DFT results

Task: estimate the PBE result for the (0001) surface of Pt2Ga3 [P-3m1] (20.9 Å film).
Answer: workfunction 4.26 eV

Task: estimate the PBEsol result for NaLi7F8 [Fm-3m].
Answer: density ρ 2.693 g/cm3, ⟨d_NN⟩ 2.019 Å, length of lattice vector a 8.200 Å, average distance d_avg from Li to the 6 nearest atoms 2.039 Å and average distance d_avg from Na to the 6 nearest atoms 2.134 Å

Task: estimate the r²SCAN result for ScInN2 [P3m1].
Answer: direction-averaged hole mass m_h (harmonic mean) 0.657 m_e

Q: What does r²SCAN give for a thin (10-10)-oriented layer of TiMoN2 (about 7 Å thick)?
A: The computed band gap E_g is 0.00 eV.

Q: What does PBE+D3(BJ) give for SnZnSe2 [R3m]?
A: The length of lattice vector a is 3.977 Å and the lattice parameter c is 23.41 Å.

Q: What does LDA give for the (110) surface of TaMn2Al [Fm-3m] (8.4 Å film) (remark: doubtful: it includes the strain energy of another functional's geometry)?
A: The surface formation energy is 2.93 J/m².

Q: What does PET-MAD-S 1.6 (machine-learned potential) give for the (100) surface of HfO2 [Pca21] (7.9 Å film)?
A: The surface formation energy is 1.49 J/m².

Q: What does SCAN give for Ir3Ni2PtCu3 [P31m]?
A: The DOS near E_F (about ±0.4 eV) is 0.730 states/eV per atom, the near-E_F spin polarization is -3.01 %, the maximum local spin moment is 0.936 μ_B and the energy relative to the composition-weighted average of IrNiCu and IrPtCu in their P3m1 forms is -36.40 meV atom⁻¹.

Task: estimate the PBEsol+D3 result for neutral antisite arsenic on the aluminum sublattice (AsAl) (site 2 of 3) in Ga2Al3AsSb4 [Cm] (30-atom cell, from the pure elements) (remark: doubtful: it includes the strain energy of another functional's geometry).
Answer: formation enthalpy 1.48 eV

Task: estimate the PET-OMAD-S (machine-learned potential) result for a two-dimensional structure of Hf2SeS3.
Answer: formation enthalpy -1.52 eV per atom

Task: estimate the PBE result for a neutral vacancy on the niobium sublattice (VNb) in high-temperature tetragonal NbPO5 (28-atom cell, from the pure elements).
Answer: formation enthalpy 17.90 eV

Task: estimate the r²SCAN result for a tungsten dopant on a niobium site (WNb) (site 4 of 4) in Nb6AsP5 [C2] (1 in 30).
Answer: length of lattice vector a 4.745 Å, b-axis lattice constant 11.51 Å, lattice parameter c 7.477 Å, average bond length at the dopant site (6 nearest neighbors) 2.518 Å and change in average atomic volume -0.421 %

Task: estimate the MACE-MPA-0 (machine-learned potential) result for AgCuGeSe3 [Cm].
Answer: V/N 24.3 Å3/atom

Task: estimate the r2SCAN+D3(BJ) result for a tantalum dopant on a niobium site (TaNb) (site 1 of 2) in distorted 1T-NbTe2 (1 in 9).
Answer: energy of substitution 0.40 eV

Task: estimate the PBE result for SrPbF4 [R-3m].
Answer: direction-averaged hole mass m_h (harmonic mean) 4.793 m_e

Task: estimate the WC result for a gallium dopant on a silicon site (GaSi) (site 1 of 7) in 21R-SiC (14.3% Ga) (remark: doubtful).
Answer: total magnetic moment per cell 0.135 μ_B and maximum local spin moment 0.079 μ_B

Q: What does r²SCAN give for a neutral vacancy (VTi) in hcp Ti (36-atom cell)?
A: The DOS near E_F (about ±0.4 eV) is 1.097 states/eV per atom.

Q: What does PBEsol give for the (010) surface of Ti2CN [C2/m] (7.5 Å film)?
A: The surface formation energy is 3.47 J/m².

Q: What does MACE-MPA-0+D3(BJ) (machine-learned potential) give for a two-dimensional structure of Mo4Se7S [R3m] (1 layer)?
A: The formation enthalpy is -0.64 eV per atom.

Q: What does PBEsol give for the (010) surface of Mg4ZnO5 [Immm] (6.3 Å film)?
A: The conduction band minimum below the vacuum level is 2.25 eV.

Q: What does PBE give for TeO3 [Pnma]?
A: The length of lattice vector a is 5.251 Å, the b-axis lattice constant is 7.339 Å, the lattice parameter c is 5.085 Å, the density ρ is 5.952 g/cm3, the ⟨d_NN⟩ is 1.933 Å and the minimum nearest-neighbour distance is 1.930 Å.
Experimentally, TeO3 (R-3c) has a density of 5.1 g/cm³.

Q: What does PBEsol+SOC give for a sheet of Zr3Cl2F4?
A: The computed band gap E_g is 1.26 eV.

Task: estimate the rVV10 result for Sn2GeSiO8 [P2/m] (remark: doubtful: it includes the strain energy of another functional's geometry).
Answer: formation enthalpy -1.95 eV per atom

Task: estimate the revPBE result for the (010) surface of α-SnS [Pnma] (6.0 Å film).
Answer: computed band gap E_g 0.88 eV
In experiments on bulk SnS (orthorhombic (GeS-type, Pnma)), the band gap is 1.16 eV (single crystal, 20 K, x-polarised optical absorption).

Q: What does WC give for the (110) surface of Si [Ia-3] (9.3 Å film, hydrogen-capped)?
A: The IP is 4.51 eV.

Task: estimate the PET-OMAD-S (machine-learned potential) result for TaNbAsP [Imm2].
Answer: formation enthalpy -0.86 eV per atom

Q: What does PBE give for Cd substituting for Sc (site 1 of 2) in Sc2TaNbO8 [P2] (1 in 4)?
A: The computed maximum gap around the Fermi energy is 3.536 eV and the computed E_gap (HOMO-LUMO) is 0.000 eV.

Q: What does PBEsol give for the (001) surface of B20 MnSi (9.0 Å film)?
A: The surface formation energy is 2.46 J/m².

Q: What does PET-OMat-S (machine-learned potential) give for the (100) surface of TiSi [Cmmm] (3.7 Å film)?
A: The surface formation energy is 1.53 J/m².

Q: What does r²SCAN give for a sheet of GeSb2Te4 [R3m] (1 layer) (remark: doubtful)?
A: The IP is 5.24 eV.

Q: What does PBEsol give for a neutral vacancy on the carbon sublattice (VC) (site 3 of 6) in ZrTaC2 [Pmm2] (24-atom cell)?
A: The average nearest-neighbor outward relaxation at the defect site is 0.090 Å and the maximum atomic displacement in the host lattice is 0.112 Å.

Q: What does PBE+D3(BJ) give for PbCdTe2 [R3m]?
A: The V/N is 37.5 Å3/atom.